trigonal InGa$_3$Se$_4$ [P3m1, #156]
functional: SevenNet-l3i5+D3(BJ) (machine-learned potential)
volume: 25.7 Å³ per atom

cubic K2SiF6 [Fm-3m]
functional: r2SCAN
lattice constant a: 8.017 Å
density: 2.840 g/cm³
mean distance to the nearest neighbour: 1.956 Å
observed: a = 8.17 Å (K2PtCl6 type), density = 2.665 g/cm³ (hieratite, synthetic)

chalcopyrite CdSnP$_2$
functional: PBEsol
formation energy: -0.09 eV per atom
observed: formation enthalpy = -89.8 kJ/mol

LuBiAl2O6 [Fm-3m], at 3 GPa
functional: PBE+D3(BJ)
volume: 10.0 Å³ per atom

Mg2PtPb [P63/mmc]
functional: PBE
remark: doubtful: it includes the strain energy of another functional's geometry
formation energy: -0.37 eV per atom

VFeCoGe [F-43m], -0.75% uniaxial strain along [111]
functional: LAK
remark: doubtful
magnetic moment: 0.50 μB per atom
observed: unstrained VFeCoGe (alloy, Im-3m): saturation moment per atom = 0.4481 μB (100 K, magnetization isotherm to 3 T)

ScInYN3 [C2/m]
functional: LDA
density: 6.479 g/cm³
mean distance to the nearest neighbour: 2.230 Å
lattice constant a: 14.09 Å
lattice constant b: 3.306 Å
lattice constant c: 6.570 Å
β of the conventional cell: 103.1 °

monoclinic MnFe$_4$Co$_5$ [P2/m, #10]
functional: PBEsol
remark: doubtful
formation energy: 0.05 eV per atom